Computed values

formula; space group; case; experiment; theory; result
monoclinic Pt3Pd4Au; C2/m, No. 12; -; -; r²SCAN+SOC; density of states N(E) averaged over approximately EF ± 0.4 eV 1.323 states/eV per atom
tetragonal Ti2NbZn; P4/mmm, No. 123; neutral Nb vacancy, 32-atom cell; -; DFT (r2SCAN); density of states N(E) averaged over approximately EF ± 0.4 eV 1.052 states/eV per atom
trigonal ordered Ta2.5Nb1.5CN; P3m1, No. 156; -; -; r²SCAN+rVV10; density of states N(E) averaged over approximately EF ± 0.4 eV 0.367 states/eV per atom
trigonal ZrSnS2Te2; P3m1, No. 156; -; -; r²SCAN+rVV10; density of states N(E) averaged over approximately EF ± 0.4 eV 0.313 states/eV per atom
hexagonal ZrPtAl; P-62c, No. 190; Pd substituting for Pt (next to 6 Al and 3 Zr), 1 in 12; -; mBEEF; density of states N(E) averaged over approximately EF ± 0.4 eV 0.433 states/eV per atom
trigonal CoPd; P3m1, No. 156; -; CoPd (alloy, Fm-3m): ordered moment = 2 μB (for Co, neutron diffuse scattering); MGGAC; "density of states N(E) averaged over approximately EF ± 0.4 eV 0.858 states/eV per atom; spin polarisation of the electronic states near the Fermi level -56.61 %; largest single-site spin moment (m_max) 2.072 Bohr magnetons"
La2Pd3AuAs4; P-4m2; neutral Pd vacancy (5-fold site), 30-atom cell; -; DFT (PBEsol); density of states N(E) averaged over approximately EF ± 0.4 eV 0.396 states/eV per atom
hexagonal Ti3Co2Cu3; P-62m, No. 189; Ag substituting for Cu, 1 in 9; -; TASK; density of states N(E) averaged over approximately EF ± 0.4 eV 0.560 states/eV per atom